Formula & Space group & experiment & Theory & Result \\
\hline
VSb$_{2}$ & I4/mcm & volume 20.18 Å³/atom (293 K, diffraction) & r²SCAN & atomic volume 21.5 Å³/atom \\
Ca$_{8}$La$_{8}$MnFe$_{8}$Ta$_{7}$O$_{48}$ & P1 & - & r2SCAN+U & E$_{f}$ -3.11 eV atom⁻¹ \\